{"formula": "CrP2", "sg": "C2/c", "xc": "r²SCAN", "magnetic moment [μB per atom]": 0.0}
{"formula": "orthorhombic Li3RhH4", "sg": "Cmcm, No. 63", "xc": "the Wannier-Mott model (on r2SCAN's masses and permittivity)", "radius of the exciton by the Wannier-Mott model [Å]": 16.8, "binding energy of the exciton by the Wannier-Mott model [eV]": 0.048}
{"formula": "orthorhombic NaCa2ScO4", "sg": "Fmm2, No. 42", "xc": "r²SCAN", "magnetic moment [μB per atom]": 0.0}
{"formula": "RaPdH2", "sg": "P3121", "xc": "r²SCAN", "formation energy [eV per atom]": -0.5}
{"formula": "zircon-type NbBO4", "xc": "r2SCAN+rVV10", "remark": "without LO-TO splitting", "highest zone-center phonon [cm⁻¹]": 993}
{"formula": "trigonal Tl2SrO2", "sg": "P-3m1, No. 164", "xc": "an optimally tuned hybrid (PBE-based)", "tuned share of exact exchange at short range [%]": 16.8, "spread of the Wannier function that it's tuned on [Å²]": 3.37}
{"formula": "orthorhombic lithium aluminum diselenide (LiAlSe2)", "sg": "Pna21, No. 33", "measured": "band gap 3.6 eV (powder, optical band gap)", "xc": "HSE06", "calculated band gap [eV]": 4.2}
{"formula": "triclinic Li5NdB16O28", "sg": "P1, No. 1", "xc": "r²SCAN", "formation energy [eV per atom]": -2.6}
{"formula": "ZrSCl", "sg": "P3m1", "xc": "r2SCAN, from the optical spectrum", "plasma energy of the free electrons [eV]": 3.66}
{"formula": "monoclinic calcium pyroniobate (Ca2Nb2O7)", "sg": "Cc, No. 9", "measured": "Ca2Nb2O7 (Pna21): volume 12.73 Å³/atom (293 K, diffraction)", "xc": "HSE06", "volume [Å³ per atom]": 13}
{"formula": "triclinic Cs3GaWO6", "sg": "P1, No. 1", "xc": "r²SCAN", "volume [Å³ per atom]": 24}
{"formula": "orthorhombic TiPN3", "sg": "Pmc21, No. 26", "case": "start: r²SCAN", "xc": "G0W0@r2SCAN", "least direct gap by G0W0 from r2SCAN [eV]": 2.41, "excess of the least direct gap over the band gap by G0W0 from r2SCAN [eV]": 0.54}
{"formula": "tetragonal lead(IV) fluoride (PbF4)", "sg": "I4/mmm, No. 139", "xc": "r²SCAN", "electronic permittivity": 2.77, "lowest optical vibration at Γ [cm⁻¹]": 114, "highest vibration at Γ, with the longitudinal shift [cm⁻¹]": 633}
{"formula": "Tl2Se3(PF6)2", "sg": "P1", "xc": "r2SCAN+rVV10", "magnetic moment [μB per atom]": 0.0}
{"formula": "CsCdP", "sg": "P4/nmm", "xc": "r2SCAN+rVV10", "density [g/cm³]": 5.26, "energy above competing phases [meV/atom]": -77, "cohesive energy [eV/atom]": 2.38}
{"formula": "hexagonal GeNb3Se3", "sg": "P63/m, No. 176", "xc": "PBEsol", "lowest plasma frequency of any direction [eV]": 1.40, "highest plasma frequency of any direction [eV]": 2.44, "root-mean-square Fermi velocity [10⁵ m/s]": 2.76, "resistivity times mean free path [10⁻¹⁶ Ω m²]": 43.7, "resistivity times mean free path, along the best axis [10⁻¹⁶ Ω m²]": 26.0, "resistivity times mean free path, along the worst axis [10⁻¹⁶ Ω m²]": 66.1}
{"formula": "cubic NaHfFeH6", "sg": "F-43m, No. 216", "xc": "r²SCAN", "largest atomic moment [μB]": 0.58, "magnetisation [T]": 0.00, "size of the spin polarisation at Fermi level [%]": 0.0, "lead of parallel spins over the best other order [meV per magnetic atom]": -6.1}
{"formula": "orthorhombic Li4MnZr2Br12", "sg": "Cmmm, No. 65", "xc": "r2SCAN+rVV10", "calculated band gap [eV]": 0.6}
{"formula": "monoclinic MgZn12", "sg": "C2/m, No. 12", "xc": "r²SCAN", "density [g/cm³]": 6.86, "energy above competing phases [meV/atom]": 51, "cohesive energy [eV/atom]": 1.48, "states at Fermi level [per eV per atom]": 0.25}
{"formula": "hexagonal CdTaS2", "sg": "P63/mmc, No. 194", "xc": "PBEsol", "formation energy [eV per atom]": -0.9}
{"formula": "BiMnCrS4", "sg": "P2/m", "xc": "r2SCAN+rVV10", "remark": "the magnetic order is undecided", "largest atomic moment [μB]": 4.33, "magnetisation [T]": 0.67, "size of the spin polarisation at Fermi level [%]": 92, "lead of parallel spins over the best other order [meV per magnetic atom]": 1}
{"formula": "orthorhombic SrPd2Ag3", "sg": "Cmmm, No. 65", "xc": "r²SCAN", "volume [Å³ per atom]": 20}
{"formula": "trigonal Mg9Se8I2", "sg": "P-3m1, No. 164", "xc": "r²SCAN", "remark": "without LO-TO splitting", "highest zone-center phonon [cm⁻¹]": 370}
{"formula": "hexagonal LiMgIr", "sg": "P63/mmc, No. 194", "xc": "PBEsol", "density [g/cm³]": 8.70, "states at Fermi level [per eV per atom]": 0.70}
{"formula": "orthorhombic BiMoSbO6", "sg": "Pca21, No. 29", "xc": "r²SCAN", "volume [Å³ per atom]": 14}
{"formula": "monoclinic KIr(SO4)2", "sg": "C2/m, No. 12", "xc": "r²SCAN", "magnetic moment [μB per atom]": 0.0}
{"formula": "orthorhombic scandium oxyiodide (ScOI)", "sg": "Pmmn, No. 59", "xc": "r²SCAN", "electron effective mass [electron masses]": 1.48}
{"formula": "rhombohedral Sr2TiO3(TeO3)", "sg": "R3, No. 146", "xc": "HSE06", "calculated least direct gap [eV]": 4.16}
{"formula": "monoclinic Ag2Te3", "sg": "C2, No. 5", "xc": "r2SCAN, of the electrons alone, at long wavelengths", "birefringence": 2.034, "refractive index": 4.410}
{"formula": "hexagonal BaSrGa4", "sg": "P6/mmm, No. 191", "xc": "r²SCAN", "magnetic moment [μB per atom]": 0.0}
{"formula": "tetragonal Li2MgSnSe4", "sg": "I-42m, No. 121", "xc": "Pollmann-Büttner model on r2SCAN+rVV10, with the ions' screening", "binding energy of the direct exciton with the ions' screening [eV]": 0.0637, "radius of the direct exciton with the ions' screening [Å]": 15.7}
{"formula": "monoclinic NaNbOF4", "sg": "Cc, No. 9", "xc": "r2SCAN+rVV10", "calculated least direct gap [eV]": 4.98}